Calculated properties

With r²SCAN, we obtain for Na2MgF4 (sodium magnesium fluoride) (space group Pbam, no. 55) a calculated minimum direct band gap of 7.45 eV.

Calculations on V2O3 (space group Pbcn) with r²SCAN yield a net spin moment of 0.80 μ_B/atom.

Calculations on the intermetallic DyPtIn(11-21) surface (space group P-62m, no. 189) with r²SCAN yield a surface energy γ of 1.18 J/m².

With r²SCANh, we obtain for BiNbO4 (space group Pnna) a calculated minimum direct band gap of 4.37 eV and a crystallographic density D_x of 7.29 g cm⁻³. In the lab, BiNbO4 (P-1) shows a band gap of 3.36 eV (powder, diffuse reflectance). In the lab, BiNbO4 (phase not stated) shows a density of 7.297 g/cm³ (from XRD lattice parameters).